Calculated properties

Formula; Symmetry; Case; Functional; V/N [Å3/atom]; experimental value
ordered Cs0.75Rb1.25S; No. 6; -; optB88-vdW; 38; -
Ba3Mg2CdO6; C2; -; r2SCAN; 18; -
AlLuBr2Cl4; No. 1; -; r²SCAN+D3(BJ); 27; -
InV2HfC; No. 123; -; vdW-DF2; 16; -
Al3Co2Ru; No. 123; -; PET-OMAD-S (machine-learned potential); 12; -
magnesium aluminium oxide spinel; No. 227; -; rigid-ion Morse (force field); 9; volume 9.45 Å³/atom (diffraction)
ordered Ba0.5Sr0.5Ga2O4; No. 216; -; PBEsol; 13; -
Al3Ru2; No. 139; -3% biaxial strain in the (110) plane; PET-MAD-S 1.6 (machine-learned potential); 13; -
Mg2Si2PSb3; C2; -; PBEsol0+SOC; 27; -
ordered Mg3Ga0.5Al0.5; No. 38; -; r²SCAN+rVV10; 20; -
ScAgTe2; No. 115; -; r2SCAN; 34; -
ZnAgCaSi2; No. 119; -; rev-vdW-DF2; 18; -
TiCu2Al; F-43m; -; HSE06; 14; TiCu2Al (Fm-3m): volume 13.66 Å³/atom (diffraction)
CrPt5; P4/mmm; -; r2SCAN; 15; -
Al8Mg; No. 139; -; N12; 17; -
lithium metathioborate; No. 122; -; SevenNet-0+D3(BJ) (machine-learned potential); 15; -